## SnGeSb4Te8 [C2/m], +1% biaxial strain in the (100) plane
rev-vdW-DF2 results
ΔE vs. the undeformed cell: 1.306 meV atom⁻¹
avg. in-plane stress (+ = tension): 0.661 GPa

## zinc-blende ZnSe [F-43m]
DFT-r2SCAN results
volumetric mass density: 5.266 g/cc
average nearest-neighbor distance: 2.454 angstrom
length of lattice vector a: 5.668 angstrom
average nearest-neighbor distance at the 4-coordinate Se site: 2.454 angstrom
experimental value: density 5.26 g/cm³ (theoretical density), a = 5.669 Å (cubic)

## SiO₂ [I4₁/amd], uniaxial strain ε = -0.8% along [100]
DFT-PBEsol results
ΔE vs. the undeformed cell: 0.784 meV atom⁻¹
tension-positive uniaxial stress: -3.552 GPa

## CsOs₂S₆ [Fd3̄m]
DFT-PBEsol results
calculated E_g: 0.00 eV

## ZrSn₃Se₈ [P3̄m1], (0001) plane strained biaxially by -1.5%
PBE0@PBE results
calculated minimum direct band gap: 2.055 eV

## Li₄GaH₄ [I4/m]
optB88-vdW results
density of states within about 0.2 eV of the Fermi energy: 0.094 states/eV per atom

## ZnSiO₃ [R32], under uniaxial strain of +3.6% in the [0001] direction, other dimensions fixed
DFT-PBE results
average nearest-neighbor distance: 1.871 angstrom
shortest Si nearest-neighbour distance: 1.818 angstrom
largest Si–ligand distance in the first coordination shell: 1.889 angstrom

## GaInO3 [R3c], +1.5% biaxial strain in the (0001) plane
DFT-PBE results
atomic volume: 11.7 Å^3/atom
experimental value: unstrained GaInO3 (P63/mmc): volume 11.42 Å³/atom (diffraction)

## CoPt2Ni3 [Cm], +0.8% biaxial strain in the (100) plane
DFT-PBEsol results
density of states within about 0.2 eV of the Fermi energy: 1.303 states/eV per atom
spin polarization near the Fermi level: -67.63 %
largest on-site spin moment: 1.871 μ_B
ΔE vs. the undeformed cell: 1.500 meV atom⁻¹
avg. in-plane stress (+ = tension): 2.340 GPa

## Zn₄SeTe₃ [I4̄2m]
PBE+D3 results
hole conductivity effective mass (directional harmonic mean): 0.191 m_e

## MnFe3 [C2/m]
DFT-PBE results
E_form: 0.19 eV/atom

## Ru₃Co₂Ni [P4/mmm], same cell size and shape as Fe₃Co₂Ni
DFT-PBE results
average nearest-neighbor distance: 2.464 angstrom
average distance from the Ru site to its first coordination shell: 2.544 angstrom

## ScInN₂ [P4/mmm], under uniaxial strain of +1.5% in the [001] direction, other dimensions fixed
DFT-PBE results
remark: doubtful: the gap is so narrow that the bands may be inverted
hole conductivity effective mass (directional harmonic mean): 0.532 m_e

## TlSbPF [R3m]
rev-vdW-DF2 results
length of lattice vector a: 3.863 angstrom
volumetric mass density: 6.561 g/cc
average nearest-neighbor distance: 2.606 angstrom
shortest F nearest-neighbour distance: 2.579 angstrom
largest F–ligand distance in the first coordination shell: 2.579 angstrom

## Ag₂AuCl₃ [P3̄m1]
DFT (LDA) results
remark: doubtful
density of states within about 0.2 eV of the Fermi energy: 0.053 states/eV per atom

## Cs₄RhCuC₄ [P3̄m1]
PET-OMat-S (machine-learned potential) results
atomic volume: 29.3 Å^3/atom

## Ni₆BPb₂ [P6̄2m]
MACE-MPA-0 (machine-learned potential) results
elastic constant C44: 23.61 GPa
Poisson's ratio from the Hill-averaged bulk and shear moduli: 0.460

## Al₆N₅P [P3m1]
PBE+D3(BJ) results
atomic volume: 11.6 Å^3/atom

## Li₄CuCoO₄ [P2/m]
MACE-MPA-0 (machine-learned potential) results
G_VRH: 46.99 GPa
modulus of elasticity (Hill average): 118.5 GPa
Poisson's ratio from the Hill-averaged bulk and shear moduli: 0.260
longitudinal acoustic velocity (polycrystalline average): 6.302 km s⁻¹
aggregate shear-wave velocity V_S: 3.587 km s⁻¹
Debye temperature from elastic wave velocities: 555.8 K

## zinc-blende GaAs [F-43m], -1.5% biaxial strain in the (001) plane
DFT-PBEsol results
volumetric mass density: 5.387 g/cc
average nearest-neighbor distance: 2.438 angstrom
shortest As nearest-neighbour distance: 2.438 angstrom
largest As–ligand distance in the first coordination shell: 2.438 angstrom
lattice strain perpendicular to the (001) planes: 1.342 %
experimental value: unstrained GaAs (F-43m): density 5.318 g/cm³ (298 K)

## Co₃Ni₅Si₃Ge [Pm]
PET-OMat-S (machine-learned potential) results
lowest q = 0 optical phonon frequency ν_opt (minus sign if imaginary): 112.4 cm⁻¹

## Ti₄Si₃Ge [P2/m], (001) plane strained biaxially by -1.2%
revPBE results
calculated E_g: 0.00 eV

## cubic Laves phase LuAl₂, same cell size and shape as ScAl₂
PET-OMat-S (machine-learned potential) results
lowest q = 0 optical phonon frequency ν_opt (minus sign if imaginary): 120.2 cm⁻¹

## AlBP₂ [Cm]
DFT-PBEsol results
calculated E_g: 0.00 eV